DFT results

Q: What does PBEsol give for PbGe6Si (#156)?
A: The calculated energy gap is 0.00 eV.

Task: estimate the r2SCAN result for YSc2In3S6 (yttrium scandium indium sulfide) (#12).
Answer: heat of formation -1.56 eV per atom

Task: estimate the PBEsol result for the La-Pd-Zn-Ga compound LaPdZnGa2 (#22).
Answer: electronic density of states near the Fermi level (within about 0.4 eV) 0.630 states/eV per atom

Task: estimate the HSE06 result for ordered Hf0.5Zr0.5O2 (#119) (+1.5% equibiaxial strain in (001)).
Answer: calculated minimum vertical band gap 5.802 eV

Task: estimate the PBEsol result for ordered Mg0.5Zn0.5Se (#115) (ε_biax = +2.25% in the (001) plane, all other strains zero).
Answer: strain energy 7.592 meV/atom and average in-plane stress (tensile positive) 2.430 GPa

Task: estimate the N12 result for the Ag-Zn-Cu-Al compound Ag4ZnCuAl2 (#65).
Answer: average volume per atom 15.6 Å³/atom

Q: What does r2SCAN+rVV10 give for TaZrSe3Te (#156) (pressurized to 4 GPa)?
A: The average volume per atom is 23.0 Å³/atom.

Task: estimate the PET-OMat-S (machine-learned potential) result for the Hf-Pd-Ag compound HfPd2Ag (#123) (remark: without LO-TO splitting).
Answer: highest phonon wavenumber at q = 0 (without LO–TO splitting) 179 cm⁻¹

Task: estimate the PET-OMat-S (machine-learned potential) result for Cr3Si (Pm-3n) (-3.6% biaxial strain in the (001) plane, other dimensions held) (remark: without LO-TO splitting).
Answer: highest phonon wavenumber at q = 0 (without LO–TO splitting) 488 cm⁻¹

Task: estimate the HSE06 result for ordered Sc0.75Ga0.25N (#12) (lattice fixed to that of Sc3InN4).
Answer: calculated energy gap 1.71 eV

Q: What does LDA give for Ga2AlInTeSe3 (#8)?
A: The average volume per atom is 26.5 Å³/atom.

Q: What does MACE-MPA-0 (machine-learned potential) give for the Zr-Ta-Ti compound ZrTaTi2 (#225) (remark: without LO-TO splitting)?
A: The highest phonon wavenumber at q = 0 (without LO–TO splitting) is 160 cm⁻¹.

Task: estimate the optB88-vdW result for β-cristobalite SiO2 (#122) (ε_[110] = +1%, uniaxial).
Answer: average volume per atom 13.6 Å³/atom
Experimentally, unstrained SiO2 (P3121) has a volume of 12.62 Å³/atom (diffraction).

Q: What does PBEsol give for Co4AlIn2Ge (cobalt aluminum indium germanide) (#47) (ε_biax = +4.5% in the (001) plane, all other strains zero)?
A: The net magnetic moment μ is 0.25 μB/atom.

Task: estimate the r2SCAN+D3(BJ) result for SrZn3S4 (strontium zinc sulfide) (#123).
Answer: average volume per atom 19.3 Å³/atom

Q: What does HSE06+BSE give for InMoO4F (C2/m) (+1.5% uniaxial strain along [001])?
A: The E_opt (first bright exciton) is 3.825 eV and the BSE refractive index at 589 nm is 1.819.

Task: estimate the rVV10 result for Cu2VS4 (copper vanadium sulfide) (#111) (+1.6% equibiaxial strain in (001)).
Answer: calculated energy gap 0.00 eV

Q: What does MACE-MPA-0 (machine-learned potential) give for Sc2GeO (#194)?
A: The heat of formation is -1.82 eV per atom.

Q: What does HSE06 give for BeCdSeTe (Pmm2) (+1.5% biaxial strain in the (100) plane)?
A: The wavenumber of the lowest-lying optical phonon at the Brillouin zone centre (negative if imaginary) is 69.17 cm⁻¹.

Task: estimate the PBEsol result for Ta2MoIr (P4/mmm).
Answer: Debye temperature (elastic) 312.9 K

Q: What does HSE06+D3(BJ) give for AsNS2F6 (#12)?
A: The average volume per atom is 16.0 Å³/atom.

Task: estimate the HSE06 result for Ag2PbSnCl6 (silver lead tin chloride) (#146).
Answer: average electron effective mass 0.88 m_0

Q: What does optPBE-vdW give for SOF2 (#1)?
A: The calculated minimum vertical band gap is 5.199 eV.

Task: estimate the r2SCAN result for Ga5N4As (#44).
Answer: heat of formation -0.41 eV per atom